DFT results

When CuPt-ordered InGaP2 (R3m) is calculated with PET-OMat-S (machine-learned potential), the ΔE_f is -0.29 eV per atom. We ran PET-OMAD-S (machine-learned potential) on BeHgS₂ (P-4m2, no. 115) and found that its ΔE_f is -0.58 eV per atom. We ran DFT (PBE) on W2CSi (Pmm2) and found that its ΔE_f is 0.11 eV per atom. We ran MACE-MPA-0 (machine-learned potential) on PtRu₃ (P-6m2, no. 187) and found that its ΔE_f is 0.04 eV per atom. When C15 CaPt2 (Fd-3m) is calculated with r2SCAN meta-GGA, the ΔE_f is -1.03 eV per atom. When Al4Sb3As (P-43m) is calculated with DFT-LDA, the ΔE_f is -0.25 eV per atom. When TiWMoC₂ (R3m, no. 160) is calculated with optB88-vdW (remark: doubtful: it includes the strain energy of another functional's geometry), the ΔE_f is -0.28 eV per atom. When SiO2 (Cc) is calculated with MACE-MPA-0 (machine-learned potential), the ΔE_f is -2.98 eV per atom. As measured, it has a formation enthalpy of -907.4 kJ/mol (298.15 K, assessed thermochemical data). We ran PW91 on HfTi₂CN₂ (P-3m1, no. 164) and found that its ΔE_f is -1.52 eV per atom. When Al₂Sn (Fm-3m, no. 225) is calculated with r2SCAN meta-GGA, the ΔE_f is 0.38 eV per atom. We ran DFT (PBEsol) on RhPtIr₂ (P4/mmm, no. 123) and found that its ΔE_f is 0.26 eV per atom. When Co₂P (dicobalt phosphide) (Fm-3m, no. 225) is calculated with DFT (PBE), the ΔE_f is -0.52 eV per atom. In experiments on Co2P (Pnma), the formation enthalpy is -196 kJ/mol (298 K). When cubic germanium monosulfide (Fm-3m, no. 225) is calculated with rev-vdW-DF2, the ΔE_f is -0.42 eV per atom. In the lab, GeS (orthorhombic, Pnma) shows a formation enthalpy of -69 kJ/mol. When WMoCAl (P3m1, no. 156) is calculated with r2SCAN meta-GGA, the ΔE_f is -0.07 eV per atom. We ran r2SCAN meta-GGA on VMoC (P3m1, no. 156) and found that its ΔE_f is -0.39 eV per atom. When W3Nb (Pm-3m) is calculated with PET-OMat-S (machine-learned potential), the ΔE_f is 0.48 eV per atom.